r²SCAN+rVV10 gives Mg₂Ga₂Se₅ (space group P-3m1, trigonal) a bulk modulus B_0 of 40 GPa.
r²SCAN+rVV10 predicts that CaPtSb (space group F-43m, cubic) has a bulk modulus B_0 of 85 GPa.
r²SCAN+rVV10 gives Sb₃Se₄ (space group C2/m, monoclinic) a bulk modulus B_0 of 31 GPa.
r²SCAN+rVV10 gives TlRe₃Se₄Cl₂ (space group P-1, triclinic) a bulk modulus B_0 of 30 GPa.
r2SCAN meta-GGA gives ZrMo₂O₈ (space group P2₁3, cubic) a bulk modulus B_0 of 87 GPa. Measurements on ZrMo2O8 (ε) find a bulk modulus of 74 GPa.
r²SCAN+rVV10 gives Ba₂O (space group R-3m, rhombohedral) a bulk modulus B_0 of 28 GPa.
r2SCAN meta-GGA gives In3Se2S2 (space group C2/m) a bulk modulus B_0 of 43 GPa.
r2SCAN meta-GGA gives SrNb2O6 (space group Pbcn) a bulk modulus B_0 of 104 GPa.
r2SCAN meta-GGA predicts that Zr3GaC (space group Pm-3m) has a bulk modulus B_0 of 143 GPa.
r2SCAN meta-GGA gives NdIr₂Al₂ (space group P4/nmm, tetragonal) a bulk modulus B_0 of 146 GPa.
r²SCAN+rVV10 predicts that ThTiO₄ (space group I4₁/amd, tetragonal) has a bulk modulus B_0 of 169 GPa.
r²SCAN+rVV10 predicts that Y₂Ni₄GaGe₃ (space group P4mm, tetragonal) has a bulk modulus B_0 of 130 GPa.
DFT (PBEsol) gives Sc₁₆GaGe₇Se₃₂ (space group P-43m, cubic) a bulk modulus B_0 of 55 GPa.
r2SCAN meta-GGA gives CaPd₃ (space group Pm-3m, cubic) a bulk modulus B_0 of 111 GPa.
r2SCAN meta-GGA predicts that Zr₃Al₃N (space group Fd-3m, cubic) has a bulk modulus B_0 of 144 GPa.
r²SCAN+rVV10 predicts that Tl2TeO3 (space group P21/c) has a bulk modulus B_0 of 26 GPa.
r2SCAN meta-GGA predicts that PbTa₃S₆ (space group P6₃/mcm, hexagonal) has a bulk modulus B_0 of 72 GPa.
r²SCAN+U predicts that Ni₈Rh₁₅ZrO₃₂ (space group P1, triclinic) has a bulk modulus B_0 of 179 GPa.
r2SCAN meta-GGA predicts that Sr₂Bi₂Te₅ (space group P-3m1, trigonal) has a bulk modulus B_0 of 24 GPa.
r2SCAN meta-GGA gives InSn₄Bi (space group C2/m, monoclinic) a bulk modulus B_0 of 34 GPa.
r2SCAN meta-GGA predicts that G-phase Zr₆Ni₇Al₁₆ has a bulk modulus B_0 of 142 GPa.
r²SCAN+rVV10 predicts that MgAgSb (space group I-4c2, tetragonal) has a bulk modulus B_0 of 66 GPa.
r2SCAN meta-GGA predicts that TlBiS₂ (space group R-3m, rhombohedral) has a bulk modulus B_0 of 46 GPa. As measured, it has a bulk modulus of 37.65 GPa (powder, equation of state under pressure).
r2SCAN meta-GGA predicts that NaCaBi₂ (space group P4/mmm, tetragonal) has a bulk modulus B_0 of 38 GPa.